Computed values

* CdZrSi<sub>2</sub>O<sub>7</sub> in #5: r²SCAN strong-absorption onset (α = 10 μm⁻¹) 5.419 eV, reflectance at 589 nm 8.797 %, index of refraction n for 589 nm light 1.843, extinction coefficient at 589 nm 0.000, index of refraction n for 193 nm light 1.983, extinction coefficient at 193 nm 0.794
* SrH<sub>2</sub>F<sub>4</sub> in #70: PET-MAD-S 1.6 (machine-learned potential) G<sub>VRH</sub> 15.62 GPa, E<sub>VRH</sub> 42.46 GPa, isotropic Poisson ratio (VRH) 0.359, polycrystalline longitudinal sound velocity 4.729 km/s, S-wave velocity of the polycrystalline material 2.216 km/s, elastic-constant Debye temperature T<sub>D</sub> 321.3 K
* LuMn<sub>2</sub>Sn<sub>2</sub> in #139: r²SCAN (remark: not the ground state) E<sub>f</sub> -0.2 eV/atom
* zinc-blende CdS in F-43m, +0.75% shear strain between [110] and [001]: PBEsol calculated minimum direct band gap 0.997 eV; vs measured: unstrained CdS (cubic, F-43m): band gap 2.41 eV
* C6Cl2N2S4 in P21/c, at 8 GPa: rVV10 volume per atom 13 Å³ per atom; vs measured: C6Cl2N2S4 (P21/c) at ambient pressure: volume 16.90 Å³/atom (293 K, diffraction)
* Hf2GeSiO8 in I-4: MS2 (remark: doubtful) harmonic mean of the directional hole effective masses 1.453 m_e
* rock-salt indium arsenide: LDA (VWN) calculated energy gap 0.0 eV; vs measured: InAs (zinc blende, F-43m): band gap 0.42 eV
* CsCl-type cobalt monosilicide in #221, [001] axis strained uniaxially by -0.8%: PBEsol net magnetic moment μ 0.2 μB per atom